DFT results

| Crystal | Symmetry | Theory | Result | observed |
|---|---|---|---|---|
| Mo2CP | No. 194 | PBEsol | elastic constant C33 380.6 GPa; elastic constant C44 130.9 GPa; Poisson's ratio (Hill average) 0.320; longitudinal speed of sound in a polycrystal 6.518 km/s; transverse speed of sound in a polycrystal 3.353 km/s; elastic Debye temperature 484.2 K | - |
| Lu5C | No. 166 | PBEsol | elastic constant C33 113.7 GPa; elastic constant C44 17.78 GPa; Poisson's ratio (Hill average) 0.269; longitudinal speed of sound in a polycrystal 3.078 km/s; transverse speed of sound in a polycrystal 1.729 km/s; elastic Debye temperature 199.1 K | - |
| Na5PS | P4/mmm | PBEsol | elastic constant C33 43.53 GPa; elastic constant C44 25.56 GPa; Poisson's ratio (Hill average) 0.223; longitudinal speed of sound in a polycrystal 5.311 km/s; transverse speed of sound in a polycrystal 3.170 km/s; elastic Debye temperature 373.9 K | - |
| CuNi2AuN | P4/mmm | PBEsol | elastic constant C33 310.6 GPa; elastic constant C44 63.86 GPa; Drude plasma energy (mean over directions) 3.476 eV; Drude plasma energy (in the basal plane) 3.930 eV; Drude plasma energy (along c) 2.313 eV; resistivity times mean free path, ρλ (mean over directions) 13.22 10⁻¹⁶ Ω m² | - |
| ZrSiO4 | No. 186 | PBEsol | elastic constant C33 139.5 GPa; elastic constant C44 17.59 GPa; Poisson's ratio (Hill average) 0.412; longitudinal speed of sound in a polycrystal 7.871 km/s; transverse speed of sound in a polycrystal 3.047 km/s; elastic Debye temperature 359.5 K | ZrSiO4 (I41/amd): Debye temperature = 718 K (single crystal, from elastic constants, mean sound speed from measured single-crystal elastic constants); ZrSiO4 (phase not stated): Poisson's ratio = 0.25 (298 K); ZrSiO4 (zircon (metamict)): transverse speed of sound = 4.086 km/s (298 K, metamict, radiation-damaged; Hill average, ultrasonic pulse); ZrSiO4 (zircon, metamict): longitudinal speed of sound = 8.308 km/s (single crystal, 298 K, metamict (radiation-damaged), Hill average from single-crystal elastic constants, ultrasonic pulse) |
| V3NbRu2 | P4/mmm | PBEsol | elastic constant C33 377.6 GPa; elastic constant C44 64.49 GPa; Drude plasma energy (mean over directions) 4.335 eV; Drude plasma energy (in the basal plane) 4.488 eV; Drude plasma energy (along c) 4.013 eV; resistivity times mean free path, ρλ (mean over directions) 9.242 10⁻¹⁶ Ω m² | - |
| SnPt2Se6 | No. 164 | HSE06+D3(BJ) | elastic constant C33 44.00 GPa; elastic constant C44 25.34 GPa; Poisson's ratio (Hill average) 0.262 | - |
| CGe9Si2 | No. 156 | PBEsol | elastic constant C33 194.0 GPa; elastic constant C44 43.29 GPa; Poisson's ratio (Hill average) 0.236; Vickers hardness (empirical estimate) 7.636 GPa; longitudinal speed of sound in a polycrystal 5.476 km/s; transverse speed of sound in a polycrystal 3.217 km/s | - |